Simulation summary

When AgGaTe2 in P21/c is calculated with HSE06, the V/N is 30.5 A^3/atom. When AgGaTe2 (I-42d) is measured, the volume is 29.51 Å³/atom (diffraction). We ran WC on orthorhombic AgH4Tl3 in Imm2, no. 44 and found that its V/N is 16.5 A^3/atom. When tetragonal F6MoSr in I4/m, no. 87 is calculated with PBEsol, the V/N is 20.5 A^3/atom. When tetragonal ordered Ba0.5Sr0.5WO4 in I-4m2, no. 119 is calculated with r2SCAN, the V/N is 18.1 A^3/atom. We ran PBEsol on cubic PtS2 in Fd-3m, no. 227 and found that its V/N is 20.6 A^3/atom. Experiment gives PtS2 (P-3m1) a volume of 18.26 Å³/atom (diffraction). When hexagonal Au3BaPt2 in P6/mmm, no. 191 is calculated with PET-OMAD-S (machine-learned potential), the V/N is 20.4 A^3/atom. We ran PET-OMat-S (machine-learned potential) on orthorhombic AlAu2 in Cmc21, no. 36 and found that its V/N is 17.5 A^3/atom. We ran PBEsol on orthorhombic Ge5NaSi in Cmc21, no. 36 and found that its V/N is 21.3 A^3/atom. When hexagonal C8La in P6/mmm, no. 191 is calculated with MS2, the V/N is 11.2 A^3/atom. When monoclinic Mo5Ta3Ti in Cm, no. 8 is calculated with PBEsol, the V/N is 16.0 A^3/atom. When orthorhombic AsPd2SnSr in Fmm2, no. 42 is calculated with PET-MAD-S 1.6 (machine-learned potential), the V/N is 21.8 A^3/atom. When cubic AlFeIrMn in F-43m, no. 216 is calculated with r2SCAN, the V/N is 13.5 A^3/atom. When rhombohedral Ag4Au5Cu6 in R3, no. 146 is calculated with PET-MAD-S 1.6 (machine-learned potential), the V/N is 16.4 A^3/atom. We ran Stillinger-Weber (force field) on Hg3ZnSe2Te2 in R3m and found that its V/N is 29.2 A^3/atom. We ran rVV10 on rhombohedral Ag2I6Rh in R-3, no. 148 and found that its V/N is 32.3 A^3/atom. When monoclinic BGa3InNP4 in Cm, no. 8 is calculated with PBEsol, the V/N is 17.2 A^3/atom.